| Compound | Space group | System | Functional | Remark | Result | experimental value |
|---|---|---|---|---|---|---|
| MnCo2Si | P4/mmm | neutral Co vacancy, 32-atom cell | GAM | doubtful: the average over energy may be far from the value at the Fermi level itself, and can even change the other way | spin polarisation near the Fermi level 21.93 % | - |
| tetragonal Fe$_2$LaKO$_6$ | P4/mmm, #123 | - | WC | doubtful | spin polarisation near the Fermi level -30.57 % | - |
| tetragonal NiSc$_5$Mg$_4$ | P4/mmm, #123 | Cd substituting for Mg (site 1 of 2), 12.5% Cd substitution | PBEsol | doubtful: a missing or small moment may come from starting with too little spin, or none | spin polarisation near the Fermi level 0.73 %; net spin moment of the cell 0.142 μB; largest spin moment on one atom 0.067 μB | - |
| cubic Mn$_4$CrW | F$\bar{4}$3m, #216 | Cu substituting for Cr, 1 of 4 replaced | HSE06 | - | spin polarisation near the Fermi level 8.16 %; net spin moment of the cell 28.57 μB; largest spin moment on one atom 2.762 μB | - |
| hcp Er | - | (10$\bar{1}$0)-oriented surface, film thickness 6.1 Å | r²SCAN | - | spin polarisation near the Fermi level -71.55 %; largest spin moment on one atom 3.039 μB | - |
| monoclinic Co$_4$Mn$_4$Si$_3$Ge | Pm, #6 | - | r²SCAN | - | spin polarisation near the Fermi level -2.53 %; largest spin moment on one atom 3.497 μB; energy of mixing from MnCoSi and MnCoGe in the Pnma structure 1.138 meV/atom | - |
| CaCu2O3 | Pmmn | Co substituting for Ca, 1 in 8 | r²SCAN | - | spin polarisation near the Fermi level -10.20 %; largest spin moment on one atom 2.580 μB | - |
| tetragonal Pd$_9$FeZr$_2$ | P4/mmm, #123 | neutral C in an interstitial position, calculated in a cell of 24 atoms | r2SCAN+rVV10 | - | spin polarisation near the Fermi level -43.91 %; net spin moment of the cell 7.346 μB | - |
| cubic AlZrSr$_2$O$_6$ | Fm$\bar{3}$m, #225 | Ti substituting for Zr, 1 of 4 replaced | HSE06 | - | spin polarisation near the Fermi level -89.60 %; largest spin moment on one atom 0.254 μB | - |
| CeZn5 | P6/mmm | - | r²SCAN | doubtful | spin polarisation near the Fermi level 53.15 % | - |
| FeRhPdZn | F-43m | (110) surface, 8.4 Å film | HSE06 | doubtful | spin polarisation near the Fermi level -14.51 % | - |
| L12 Cu$_3$Pt | - | Cr substituting for Pt, 1 of 8 replaced | SCAN+rVV10 | - | spin polarisation near the Fermi level 5.99 %; net spin moment of the cell 4.6 μB; largest spin moment on one atom 3.725 μB | - |
| monoclinic Cu$_3$Ni$_4$Pd | P2/c, #13 | - | PBEsol | doubtful: the average over energy may be far from the value at the Fermi level itself, and can even change the other way | spin polarisation near the Fermi level -42.90 % | - |
| rhombohedral Ni$_3$Pt$_2$Co$_2$ | R$\bar{3}$m, #166 | (11$\bar{2}$0)-oriented surface, film thickness 3.9 Å | r²SCAN | doubtful | spin polarisation near the Fermi level -49.28 % | - |
| alpha-Sn | Fd-3m | Fe substituting for Sn, 3.12% Fe | BLYP | doubtful | spin polarisation near the Fermi level -14.70 %; net spin moment of the cell 4.447 μB | - |
| rhombohedral CrMgO$_3$ | R$\bar{3}$, #148 | - | HSE06 | - | spin polarisation near the Fermi level 100 % | - |
| tetragonal Au$_2$Pd$_9$Cr | P4/mmm, #123 | Zn substituting for Au, 1 of 4 replaced | r²SCAN | not the ground state; doubtful | spin polarisation near the Fermi level 19.61 %; net spin moment of the cell 6.941 μB | - |
| orthorhombic Zn$_2$NiPd$_3$ | Cmmm, #65 | (010)-oriented surface, film thickness 19.0 Å | HISS | doubtful | spin polarisation near the Fermi level -0.37 % | - |
| L21 InCu$_2$Nd | - | (110)-oriented surface, film thickness 4.7 Å | PBEsol | - | spin polarisation near the Fermi level 68.61 %; largest spin moment on one atom 3.420 μB | - |
| In$_4$Eu | - | (110) thin film, roughly 9 Å in thickness, outermost In sites occupied by Mg | HISS | - | spin polarisation near the Fermi level 4.25 %; largest spin moment on one atom 7.035 μB | - |
| orthorhombic CoGe | Pnma, #62 | (100)-oriented surface, film thickness 8.0 Å | HSE06 | - | spin polarisation near the Fermi level 10.17 %; largest spin moment on one atom 1.890 μB | - |
| cubic CdNi$_4$Yb | F$\bar{4}$3m, #216 | - | r2SCAN-L | doubtful | spin polarisation near the Fermi level -19.90 % | - |
| tetragonal SnRh$_2$Cr | I4/mmm, #139 | neutral Rh on the Sn site, calculated in a cell of 32 atoms | r²SCAN | - | spin polarisation near the Fermi level -8.65 %; net spin moment of the cell 2.091 μB; largest spin moment on one atom 3.260 μB | - |
| TiAu3Zn2 | P4/mmm | (110) surface, 10.8 Å film | PBEsol | doubtful | spin polarisation near the Fermi level 4.04 % | - |
| orthorhombic Co$_5$Ta | Cmmm, #65 | (100)-oriented surface, film thickness 3.6 Å | PBEsol | doubtful | spin polarisation near the Fermi level -47.32 % | - |
| Pt3Pd5 | R-3m | Ni substituting for Pd (site 3 of 3), 1 in 20 | HISS | - | spin polarisation near the Fermi level -60.82 %; net spin moment of the cell 16.91 μB; largest spin moment on one atom 1.556 μB | - |
| Co3Pt2Pd2Ni | P-4m2 | Al substituting for Co (site 3 of 3), 1 in 12 | r²SCAN | - | spin polarisation near the Fermi level -63.68 %; net spin moment of the cell 31.61 μB; largest spin moment on one atom 2.233 μB | - |
| hexagonal Cu$_3$Au | P6$_3$/mmc, #194 | Co substituting for Cu, 1 of 18 replaced | r²SCAN | - | spin polarisation near the Fermi level -6.81 %; largest spin moment on one atom 1.943 μB | - |
| orthorhombic Mn$_5$B$_2$Ge | Fmmm, #69 | S substituting for B, 1 of 8 replaced | r2SCAN+rVV10 | doubtful: the cells may be in different spin or electronic states, so their differences needn't come from the stated change | spin polarisation near the Fermi level 15.95 %; net spin moment of the cell 45.43 μB | - |
| rhombohedral MnTi$_4$Se$_8$ | R$\bar{3}$m, #166 | Pb substituting for Ti (site 2 of 2), 1 of 16 replaced | mBEEF | doubtful | spin polarisation near the Fermi level 55.28 %; net spin moment of the cell 25.89 μB | - |
| tetragonal spinel V$_2$MnO$_4$ | I4$_1$/amd, #141 | - | r²SCAN | not the ground state | spin polarisation near the Fermi level 99.25 %; largest spin moment on one atom 4.153 μB | V2MnO4 (Fd-3m): ordered moment 4.2 μB (for Mn, roughly, at 5 K, by neutron diffraction, on a powder) |
| Ni | - | substitutional vanadium, 1 of 27 replaced | r²SCAN | - | spin polarisation near the Fermi level -67.96 %; largest spin moment on one atom 0.796 μB | - |